Simulation summary

With PBEsol, we obtain for CuPt-ordered InP0.5As0.5 a lattice constant a of 4.230 angstrom, a length of lattice vector c of 20.74 angstrom, a ρ_calc of 5.202 g/cm3 and an average nearest-neighbor distance ⟨d_NN⟩ of 2.570 angstrom. Calculations on Pt2Al3 (P-3m1) with MEAM (force field) yield a cell volume per atom of 16.2 A^3/atom. Calculations on KYS2 (R-3m) (at a pressure of 2 GPa) with PBEsol on HSE06 bands + SOC yield a μ_n (directional avg., T = 300 K) of 43.16 cm2/V·s, a basal-plane component of the electron mobility tensor at room temperature of 47.26 cm2/V·s and an electron mobility along the c axis at room temperature of 34.98 cm2/V·s. With HSE06@PBE, we obtain for ZnTe (F-43m) (at 2 GPa) a calculated minimum direct band gap of 2.407 eV. Measurements on ZnTe (sphalerite, F-43m) at ambient pressure find a band gap of 2.25 eV (at Γ). With WC, we obtain for rock-salt calcium monosulfide (uniaxially strained by +2% along [001]) a directional harmonic mean hole mass ⟨1/m_h*⟩⁻¹ of 0.478 m0. With PBEsol, we obtain for ordered Hf0.5Ti0.5N (R-3m) a DOS near E_F (about ±0.2 eV) of 0.386 states/eV per atom and an average electron speed at the Fermi level of 6.618 10⁵ m/s. Calculations on B2 PdCu (Pm-3m) with r²SCAN yield a Drude ħω_p (rms average over x, y and z) of 5.983 eV, a ⟨ρλ⟩ (orientational average) of 9.781 10⁻¹⁶ Ω m² and a Poisson's ratio (Voigt–Reuss–Hill average) of 0.368. Calculations on Zn3STe2 (I-4m2) with PET-MAD-S 1.6+D3(BJ) (machine-learned potential) yield a formation energy of -0.68 eV/atom. Calculations on Al3NP2 (P3m1) (-1.6% biaxial strain in the (11-20) plane) with PET-OMat-S (machine-learned potential) yield a strain energy of 5.442 meV atom⁻¹ and a mean in-plane normal stress in the tension-positive convention of -3.257 GPa. With PET-OMat-S (machine-learned potential), we obtain for IrPtAl2 (P4/mmm) a cell volume per atom of 14.3 A^3/atom. Calculations on SrHgO2 (R-3m) (ε_biax = +0.75% in the (0001) plane) with r²SCAN yield a lattice constant a of 3.869 angstrom, a length of lattice vector c of 19.10 angstrom, a ρ_calc of 6.441 g/cm3, an average nearest-neighbor distance ⟨d_NN⟩ of 2.122 angstrom, a min. Sr–1NN distance of 2.536 angstrom and a first-shell Sr bond distance (max.) of 2.536 angstrom. With PBEsol, we obtain for Zr3CN (R3m) a cell volume per atom of 14.7 A^3/atom. Calculations on InAl2P2N (P3m1) with revTPSS (remark: doubtful: it includes the strain energy of another functional's geometry) yield a formation energy of -0.40 eV/atom. Calculations on HfTaTi2N4 (I-4m2) with r²SCAN yield a bulk modulus K of 302 GPa. Calculations on Heusler LuPd2Sn with PBEsol yield a C44 of 48.66 GPa, a Poisson's ratio (Voigt–Reuss–Hill average) of 0.389, a polycrystalline longitudinal sound velocity of 3.891 km s⁻¹, a transverse sound velocity v_t of the polycrystalline aggregate of 1.659 km s⁻¹ and a Debye temperature Θ_D from the average sound velocity of 212.4 K. Measurements on it find a Debye temperature of 246 K (cubic L21 Heusler, ceramic, calorimetric, relaxation calorimetry). Calculations on Be (P63/mmc) with PBE yield a C33 of 377.7 GPa, a C44 of 164.9 GPa, a Poisson's ratio (Voigt–Reuss–Hill average) of 0.057, a polycrystalline longitudinal sound velocity of 13.29 km s⁻¹, a transverse sound velocity v_t of the polycrystalline aggregate of 9.109 km s⁻¹ and a Debye temperature Θ_D from the average sound velocity of 1483 K. When it is measured, the C33 is 342 GPa (single crystal), the C44 is 162.5 GPa (hcp, single crystal), the Poisson's ratio is 0.05 (293 K), the longitudinal speed of sound is 12720 m/s (hcp, 293 K), the transverse speed of sound is 8.9 km/s and the Debye temperature is 1000 K (hcp, moderate-temperature value).